{"formula": "InSnPS6", "sg": "R3", "xc": "MACE-MPA-0 (machine-learned potential)", "shear modulus (Hill average) [GPa]": 20.88, "Young's modulus (Hill average) [GPa]": 54.86, "elastic constant C11 [GPa]": 95.33, "elastic constant C12 [GPa]": 49.19, "elastic constant C13 [GPa]": 23.53, "elastic constant C33 [GPa]": 71.07}
{"formula": "RuGaF6", "sg": "R-3", "xc": "SevenNet-l3i5 (machine-learned potential)", "shear modulus (Hill average) [GPa]": 30.68, "Young's modulus (Hill average) [GPa]": 72.26, "elastic constant C11 [GPa]": 67.60, "elastic constant C12 [GPa]": 0.26, "elastic constant C13 [GPa]": 34.57, "elastic constant C33 [GPa]": 92.81}
{"formula": "Nb8Ni3Pt", "sg": "C2/m", "xc": "MACE-MPA-0 (machine-learned potential)", "shear modulus (Hill average) [GPa]": 40.39, "Young's modulus (Hill average) [GPa]": 113.2, "Poisson's ratio (Hill average)": 0.402, "longitudinal speed of sound in a polycrystal [km/s]": 5.062, "transverse speed of sound in a polycrystal [km/s]": 2.054, "elastic Debye temperature [K]": 274.1}
{"formula": "Sc2Ir2Al", "sg": "Immm", "xc": "PET-OMat-S (machine-learned potential)", "shear modulus (Hill average) [GPa]": 44.16, "Young's modulus (Hill average) [GPa]": 119.8, "Poisson's ratio (Hill average)": 0.357, "longitudinal speed of sound in a polycrystal [km/s]": 4.624, "transverse speed of sound in a polycrystal [km/s]": 2.183, "elastic Debye temperature [K]": 279.2}
{"formula": "La6Pt2Au", "sg": "P-31m", "xc": "PET-OMat-S (machine-learned potential)", "shear modulus (Hill average) [GPa]": 8.04, "Young's modulus (Hill average) [GPa]": 22.55, "elastic constant C11 [GPa]": 45.81, "elastic constant C12 [GPa]": 31.57, "elastic constant C13 [GPa]": 36.41, "elastic constant C33 [GPa]": 49.94}
{"formula": "LaPO4", "sg": "I41/a", "observed": "LaPO4 (P21/c): Young's modulus = 151 GPa (polycrystal); LaPO4 (monazite, P21/c): shear modulus = 53 GPa", "xc": "MACE-MPA-0 (machine-learned potential)", "shear modulus (Hill average) [GPa]": 41.09, "Young's modulus (Hill average) [GPa]": 112.3, "elastic constant C11 [GPa]": 216.6, "elastic constant C12 [GPa]": 110.0, "elastic constant C13 [GPa]": 107.8, "elastic constant C33 [GPa]": 188.9}
{"formula": "NaCl-type CsH", "xc": "PET-OMat-S (machine-learned potential)", "shear modulus (Hill average) [GPa]": 6.91, "Young's modulus (Hill average) [GPa]": 16.66, "elastic constant C11 [GPa]": 21.33, "elastic constant C12 [GPa]": 3.51, "elastic constant C44 [GPa]": 5.82, "Poisson's ratio (Hill average)": 0.206}
{"formula": "MoPt3Si5", "sg": "P3m1", "xc": "PET-OMat-S (machine-learned potential)", "shear modulus (Hill average) [GPa]": 24.07, "Young's modulus (Hill average) [GPa]": 68.57, "elastic constant C11 [GPa]": 181.2, "elastic constant C12 [GPa]": 133.1, "elastic constant C13 [GPa]": 128.0, "elastic constant C33 [GPa]": 225.6}
{"formula": "Ti6C5O", "sg": "C2/m", "xc": "SevenNet-0 (machine-learned potential)", "shear modulus (Hill average) [GPa]": 154.3, "Young's modulus (Hill average) [GPa]": 385.7, "Poisson's ratio (Hill average)": 0.250, "longitudinal speed of sound in a polycrystal [km/s]": 9.639, "transverse speed of sound in a polycrystal [km/s]": 5.564, "elastic Debye temperature [K]": 851.1}
{"formula": "SrLaSn4", "sg": "P2/m", "xc": "MACE-MPA-0 (machine-learned potential)", "shear modulus (Hill average) [GPa]": 11.91, "Young's modulus (Hill average) [GPa]": 32.69, "Poisson's ratio (Hill average)": 0.372, "longitudinal speed of sound in a polycrystal [km/s]": 3.079, "transverse speed of sound in a polycrystal [km/s]": 1.391, "elastic Debye temperature [K]": 147.8}
{"formula": "CdO", "sg": "Fm-3m", "xc": "r²SCAN", "shear modulus (Hill average) [GPa]": 53.90, "Young's modulus (Hill average) [GPa]": 144.4, "energy relative to the wurtzite structure [meV/atom]": -79.57, "Poisson's ratio (Hill average)": 0.340, "longitudinal speed of sound in a polycrystal [km/s]": 5.237, "transverse speed of sound in a polycrystal [km/s]": 2.581}
{"formula": "CrCu5", "sg": "P4/mmm", "xc": "MACE-MPA-0 (machine-learned potential)", "remark": "not the ground state", "shear modulus (Hill average) [GPa]": 36.68, "Young's modulus (Hill average) [GPa]": 100.3, "elastic constant C11 [GPa]": 205.3, "elastic constant C12 [GPa]": 50.00, "elastic constant C13 [GPa]": 110.0, "elastic constant C33 [GPa]": 195.1}
{"formula": "Ta3MoCo2Cu2", "sg": "P4mm", "xc": "SevenNet-l3i5 (machine-learned potential)", "shear modulus (Hill average) [GPa]": 39.21, "Young's modulus (Hill average) [GPa]": 110.2, "elastic constant C11 [GPa]": 302.1, "elastic constant C12 [GPa]": 107.9, "elastic constant C13 [GPa]": 178.0, "elastic constant C33 [GPa]": 213.3}
{"formula": "CoNiAg2", "sg": "P-6m2", "xc": "MACE-MPA-0 (machine-learned potential)", "shear modulus (Hill average) [GPa]": 45.68, "Young's modulus (Hill average) [GPa]": 122.2, "elastic constant C11 [GPa]": 218.1, "elastic constant C12 [GPa]": 125.0, "elastic constant C13 [GPa]": 65.57, "elastic constant C33 [GPa]": 194.0}
{"formula": "CaGeAs2O8", "sg": "C2/m", "xc": "SevenNet-l3i5 (machine-learned potential)", "shear modulus (Hill average) [GPa]": 43.44, "Young's modulus (Hill average) [GPa]": 105.4, "Poisson's ratio (Hill average)": 0.213, "longitudinal speed of sound in a polycrystal [km/s]": 5.373, "transverse speed of sound in a polycrystal [km/s]": 3.245, "elastic Debye temperature [K]": 453.1}
{"formula": "B2 TiCo", "sg": "Pm-3m", "observed": "shear modulus = 54 GPa, Young's modulus = 143 GPa, C11 = 203 GPa (rectangular parallelepiped resonance), C12 = 129 GPa (rectangular parallelepiped resonance), C44 = 68 GPa (rectangular parallelepiped resonance)", "xc": "EAM (force field)", "shear modulus (Hill average) [GPa]": 29.99, "Young's modulus (Hill average) [GPa]": 83.49, "elastic constant C11 [GPa]": 132.6, "elastic constant C12 [GPa]": 127.3, "elastic constant C44 [GPa]": 87.65, "Poisson's ratio (Hill average)": 0.392}